First-principles data

MACE-MPA-0+D3(BJ) (machine-learned potential) run on RbLiBr2 [Immm, orthorhombic] finished: average volume per atom = 31.1 Å³/atom; vs observed: RbLiBr2 (Cmcm): volume = 31.56 Å³/atom (diffraction)
PBEsol+SOC run on Li3SmBi2 [P-3m1], (10-10) surface, 4.1 Å film finished: electronic density of states near the Fermi level (within about 0.2 eV) = 1.961 states/eV per atom, maximum site-projected spin moment = 5.463 μ_B, maximum absolute site-resolved orbital moment m_orb = 1.899 μ_B
DFT (PBEsol) run on IrCo4Al5 [P4/mmm, tetragonal], (110) slab, 4.1 Å thick layer finished: electronic density of states near the Fermi level (within about 0.2 eV) = 1.539 states/eV per atom
HSE06 hybrid DFT run on La5YC3Se3 [Cm, monoclinic] (remark: doubtful: the cell and its end members may not have kept one structure) finished: ΔH_mix relative to Y2CSe (R-3m) and La2CSe (R-3m) = 14.29 meV/atom
HSE06 hybrid DFT run on SrMg2Sb2O8 [P-3, trigonal] finished: effective mass of electrons = 0.47 mₑ
r2SCAN meta-GGA run on Ca6GaAl [I4/mmm, tetragonal], (100) slab, 10.5 Å thick layer finished: avg. NN distance rNN = 3.275 angstrom, film thickness t from the outermost nuclear positions = 8.088 angstrom, minimum interatomic distance = 3.062 angstrom
HSE06 hybrid DFT run on AuAl [P63/mcm], (0001) surface, 7.1 Å film (remark: doubtful) finished: electronic density of states near the Fermi level (within about 0.2 eV) = 0.299 states/eV per atom
r2SCAN meta-GGA run on MgAg5Ga6 [C2/m, monoclinic] finished: a = 9.110 angstrom, b-axis lattice constant = 8.899 angstrom, unit-cell parameter c = 5.198 angstrom